{"formula": "ordered Ga0.5Al0.5Sb", "sg": "P3m1", "xc": "GGA-PBEsol", "lattice constant a [Å]": 4.329, "lattice constant c [Å]": 7.136, "density [g/cm³]": 4.877, "mean distance to the nearest neighbour [Å]": 2.656}
{"formula": "RhGe", "sg": "Pnma", "case": "+0.8% uniaxial strain along [100]", "xc": "r²SCAN", "longest distance from Ge to its first shell of neighbours [Å]": 2.866, "mean transverse strain [%]": -0.359}
{"formula": "InS", "case": "freestanding sheet, +3% equibiaxial in-plane strain", "xc": "HSE06@PBE", "calculated smallest direct gap [eV]": 2.273}
{"formula": "ZnCl2", "case": "freestanding sheet, +1% equibiaxial in-plane strain", "xc": "HSE06@PBE", "ionization energy [eV]": 9.0}
{"formula": "Mg3MnTe4", "sg": "P-4m2", "case": "(001) plane strained biaxially by +2.25%", "xc": "GGA-PBE", "net magnetic moment [μB/atom]": 0.0}
{"formula": "ordered Si0.5Ge0.25Sn0.25", "sg": "P3m1", "xc": "WC", "remark": "without LO-TO splitting", "highest zone-center phonon frequency [cm-1]": 436}
{"formula": "PtSeTe", "sg": "P3m1", "case": "pressure: 2 GPa", "xc": "PBE+D3(BJ)", "lattice constant a [Å]": 3.902, "lattice constant c [Å]": 4.808, "density [g/cm³]": 10.52, "mean distance to the nearest neighbour [Å]": 2.599, "shortest distance from Se to its first shell of neighbours [Å]": 2.577, "longest distance from Se to its first shell of neighbours [Å]": 2.577}
{"formula": "GaAlNAs", "sg": "P3m1", "case": "(0001) plane strained biaxially by +2%, remaining dimensions unchanged", "xc": "GGA-PBEsol", "lowest optical phonon at the zone centre (negative if imaginary) [cm⁻¹]": 84.12}
{"formula": "HfZrTiN3", "sg": "Imm2", "case": "(001) plane strained biaxially by +0.75%", "xc": "PET-MAD-S 1.6 (machine-learned potential)", "volume [Å³/atom]": 11}
{"formula": "GeSi2C2Sn", "sg": "Imm2", "case": "+1% axial strain in the [010] direction", "xc": "GGA-PBEsol", "calculated band gap [eV]": 0.0}
{"formula": "Sr4As2O", "sg": "I4/mmm", "xc": "LDA", "shear modulus (Hill average) [GPa]": 37.99, "Young's modulus (Hill average) [GPa]": 93.29, "elastic constant C11 [GPa]": 127.2, "elastic constant C12 [GPa]": 21.04, "elastic constant C13 [GPa]": 27.10}
{"formula": "double perovskite Ba2NaOsO6", "xc": "HSE", "largest spin moment on one atom [μB]": 0.498}
{"formula": "Sb3GaSe2Te4", "case": "sheet", "xc": "GGA-PBE", "lattice constant a [Å]": 4.237, "lattice constant b [Å]": 7.126, "mean distance to the nearest neighbour [Å]": 2.767, "height between the outermost atoms [Å]": 7.645}
{"formula": "KZnLuH6", "sg": "P3m1", "xc": "GGA-PBEsol", "formation energy [eV/atom]": -0.2}
{"formula": "InSbSeTe2", "case": "freestanding sheet", "xc": "HSE06@PBE", "remark": "doubtful", "ionization energy [eV]": 5.2}
{"formula": "Cd4SSe2Te", "sg": "Pm", "case": "(010) plane strained biaxially by +0.75%", "xc": "Stillinger-Weber (force field)", "energy relative to the unstrained cell [meV/atom]": 1.000, "mean in-plane stress, positive in tension [GPa]": 0.753}
{"formula": "Cs3ZnBr5", "sg": "I4/mcm", "xc": "SevenNet-0 (machine-learned potential)", "volume [Å³/atom]": 42}
{"formula": "ordered Mg0.4Zn0.6O", "sg": "Imm2", "xc": "r²SCAN", "lattice constant a [Å]": 3.229, "lattice constant b [Å]": 16.09, "lattice constant c [Å]": 4.558, "density [g/cm³]": 4.556, "mean distance to the nearest neighbour [Å]": 1.968, "shortest distance from Mg to its first shell of neighbours [Å]": 1.961}
{"formula": "NbSn3S4Se4", "sg": "Pm", "xc": "r²SCAN", "density of states within about 0.4 eV of the Fermi level [states/eV per atom]": 0.298}
{"formula": "InAl5", "sg": "P2/m", "case": "ε = +2.4% along [001], all other strain components zero", "xc": "GGA-PBE", "uniaxial stress, positive in tension [GPa]": 3.125}
{"formula": "β-InSe", "sg": "P63/mmc", "case": "+1% biaxial strain in the (0001) plane", "xc": "PBE+D3(BJ)", "lattice constant a [Å]": 4.067, "lattice constant c [Å]": 16.62, "density [g/cm³]": 5.405, "mean distance to the nearest neighbour [Å]": 2.668, "shortest distance from Se to its first shell of neighbours [Å]": 2.668, "longest distance from Se to its first shell of neighbours [Å]": 2.668, "measured": "unstrained InSe (hexagonal, P63/mmc): density = 5.55 g/cm³; unstrained InSe (β, P63/mmc): a = 4, c = 16.62 Å (exfoliated flakes, X-ray diffraction)"}
{"formula": "SrZrC2I2", "sg": "Cm", "case": "(001) plane strained biaxially by +1.6%", "xc": "PBE+D3(BJ)", "density of states within about 0.2 eV of the Fermi level [states/eV per atom]": 0.337, "energy relative to the unstrained cell [meV/atom]": 3.125, "mean in-plane stress, positive in tension [GPa]": 1.350}
{"formula": "HfTiO4", "sg": "Pc", "case": "-1.6% biaxial strain in the (001) plane", "xc": "PET-OMat-S (machine-learned potential)", "energy relative to the unstrained cell [meV/atom]": 5.892, "mean in-plane stress, positive in tension [GPa]": -5.479}
{"formula": "InSn", "sg": "P63/mmc", "xc": "revPBE", "remark": "doubtful", "mean Fermi velocity [10⁵ m/s]": 9.756, "energy relative to the Cmme structure [meV/atom]": 77.94}
{"formula": "Ni", "sg": "Im-3m", "xc": "GGA-PBEsol", "net magnetic moment [μB/atom]": 0.5, "measured": "Ni (bcc, Im-3m): saturation moment per atom = 0.52 μB (film under 3.5 nm thick on GaAs(001))"}
{"formula": "Zr2N2S", "sg": "P63/mmc", "case": "+3% uniaxial strain along [1-100]", "xc": "GGA-PBE", "calculated band gap [eV]": 0.6, "measured": "Zr2N2S (P63/mmc): optical gap = 2.9 eV (film, nanostructure, 99 nm, ellipsometry)"}
{"formula": "PbSrHf2O6", "sg": "I-42m", "xc": "MACE-MPA-0 (machine-learned potential)", "formation energy [eV/atom]": -3.1}
{"formula": "Al3P2As", "sg": "Cc", "xc": "PET-OMat-S (machine-learned potential)", "formation energy [eV/atom]": -0.6}
{"formula": "BaSn2", "sg": "P-3m1", "xc": "PET-OMat-S (machine-learned potential)", "shear modulus (Hill average) [GPa]": 16.37, "Young's modulus (Hill average) [GPa]": 41.25, "elastic constant C11 [GPa]": 58.99, "elastic constant C12 [GPa]": 23.47, "elastic constant C13 [GPa]": 17.37, "elastic constant C33 [GPa]": 34.49}
{"formula": "cubic perovskite PbSnO3", "sg": "Pm-3m", "xc": "GW (G0W0@LDA)", "calculated smallest direct gap [eV]": 4.150, "measured": "PbSnO3 (Fd-3m): band gap = 2.8 eV (powder, UV-vis diffuse reflectance)"}
{"formula": "Ag3VO4", "sg": "C2/c", "case": "-2.25% biaxial strain in the (001) plane", "xc": "r²SCAN", "remark": "without LO-TO splitting", "highest zone-center phonon frequency [cm-1]": 812, "measured": "unstrained Ag3VO4 (C2/c): highest zone-centre phonon = 822 cm⁻¹ (powder, 295 K, Raman spectroscopy)"}
{"formula": "Cu2HgSiSe4", "sg": "I-4", "case": "(001) plane strained biaxially by -0.8%", "xc": "GGA-PBEsol", "calculated band gap [eV]": 0.0}